Computed values

Within r2SCAN, CdZn3O4 (space group P-4m2) (remark: doubtful) is found to have a static k value of 10.5. Within MACE-MPA-0 (machine-learned potential), Ag4SSe (space group P4mm) is found to have an E_form of -0.08 eV/atom. CaFe2SiP (space group I4mm) was studied in MACE-MPA-0 (machine-learned potential), where its Hill-averaged shear modulus GH equals 78.57 GPa, its Young's modulus (Voigt–Reuss–Hill average) equals 191.2 GPa, its C11 equals 218.7 GPa, its C12 equals 62.93 GPa, its C13 equals 74.95 GPa and its C33 equals 157.5 GPa. Within PET-MAD-S 1.6 (machine-learned potential), RbRaF6 (space group Pm-3) (ε = +2% along [001], all other strain components zero) is found to have a lowest zone-center optical phonon frequency (negative if imaginary) of 97.42 cm⁻¹. PbBrI (space group P21/m) (under biaxial strain of -2% in the (100) plane) was studied in rVV10 (remark: without LO-TO splitting), where its top zone-centre optical mode equals 123 cm⁻¹. Within HLE16, CaHOBr (space group P63mc) (lattice fixed to that of SrHOBr) is found to have a theoretical minimum direct band gap of 5.825 eV. AgCoP (space group P4/nmm) was studied in HSE06, where its lowest zone-center optical phonon frequency (negative if imaginary) equals 70.17 cm⁻¹. Rb4HCl2Br (space group P2/m) (uniaxial strain ∥ [100]: +1%) was studied in PET-OMAD-S (machine-learned potential), where its lowest zone-center optical phonon frequency (negative if imaginary) equals 35.17 cm⁻¹. Within SevenNet-l3i5 (machine-learned potential), InGa3P2Sb2 (space group Pm) (-4.5% uniaxial strain along [100], other dimensions held) is found to have an E_strain of 16.56 meV atom⁻¹ and a longitudinal stress in uniaxial tension (+) or compression (−) of -4.645 GPa. Hg2Zn3Se4Te (space group R3m) (under biaxial strain of +0.5% in the (0001) plane) was studied in Stillinger-Weber (force field), where its V/N equals 26.1 Å³ per atom. AuPt2 (space group P-3m1) was studied in r2SCAN, where its density of states within about 0.2 eV of the Fermi energy equals 1.126 states/eV per atom, its average electron speed at the Fermi level equals 4.319 10⁵ m/s, its Hill-averaged shear modulus GH equals 44.72 GPa, its Young's modulus (Voigt–Reuss–Hill average) equals 126.0 GPa, its C11 equals 331.8 GPa and its C12 equals 194.0 GPa. Within Stillinger-Weber (force field), Cd2HgSSe2 (space group P3m1) is found to have a V/N of 26.8 Å³ per atom. Within HSE06, TaCr (space group Pm-3m) is found to have a theoretical energy band gap of 0.00 eV. Within LDA, TiTeHI (space group R3m) is found to have a C13 of 11.49 GPa, a C33 of 41.35 GPa, a C44 of 10.75 GPa and a Voigt-Reuss-Hill Poisson ratio ν_VRH of 0.248. Within LDA, h-boron nitride (space group P63/mmc) (uniaxial strain ∥ [1-100]: +1.2%) is found to have a V/N of 8.5 Å³ per atom. In the lab, unstrained BN (P63/mmc) shows a volume of 9.04 Å³/atom (diffraction). MgPd5 (space group Cmmm) was studied in EAM (force field), where its Hill-averaged shear modulus GH equals 33.53 GPa, its Young's modulus (Voigt–Reuss–Hill average) equals 93.54 GPa, its Voigt-Reuss-Hill Poisson ratio ν_VRH equals 0.395, its polycrystalline P-wave velocity equals 4.418 km/s, its vt (polycrystal) equals 1.842 km/s and its θD from elastic constants equals 248.4 K. BaCuAlSi2 (space group I-4m2) (+1.6% uniaxial strain along [001]) was studied in r2SCAN, where its lowest zone-center optical phonon frequency (negative if imaginary) equals 29.59 cm⁻¹. PtAgCu (space group I4mm) was studied in EAM (force field) (remark: doubtful: it relaxed to a cell whose proportions differ from the given one's by over 8%), where its bulk modulus B equals 152 GPa. Within PET-OMat-S (machine-learned potential), Y3Ru2Pt (space group P4/mmm) is found to have a Hill-averaged shear modulus GH of 40.74 GPa, a Young's modulus (Voigt–Reuss–Hill average) of 108.9 GPa, a C11 of 185.4 GPa, a C12 of 68.43 GPa, a C13 of 81.02 GPa and a C33 of 164.6 GPa. CrB-type calcium monosilicide (uniaxial strain ∥ [100]: -3%) was studied in PBEsol, where its intrinsic resistivity at 300 K equals 27.2 uOhm cm. When unstrained CaSi (Cmcm) is measured, the resistivity is 282 μΩ cm (polycrystal, 273 K). Within r2SCAN, HfMo3C2N2 (space group P-3m1) (on the lattice of NbMo3C2N2) is found to have a density of states within about 0.2 eV of the Fermi energy of 0.232 states/eV per atom. Within HSE06, Ni2Ga2Sn (space group P-3m1) (under biaxial strain of -1.5% in the (0001) plane) is found to have a lowest zone-center optical phonon frequency (negative if imaginary) of 109.7 cm⁻¹. Mg5ZnTe6 (space group P-31m) (uniaxial strain ∥ [0001]: +2%) was studied in r²SCAN+rVV10, where its theoretical minimum direct band gap equals 0.337 eV. Within PET-OMAD-S (machine-learned potential), Cu2InAlS4 (space group I-42m) is found to have a Hill-averaged shear modulus GH of 27.49 GPa, a Young's modulus (Voigt–Reuss–Hill average) of 74.00 GPa, a C11 of 103.1 GPa, a C12 of 71.85 GPa, a C13 of 68.72 GPa and a C33 of 97.70 GPa.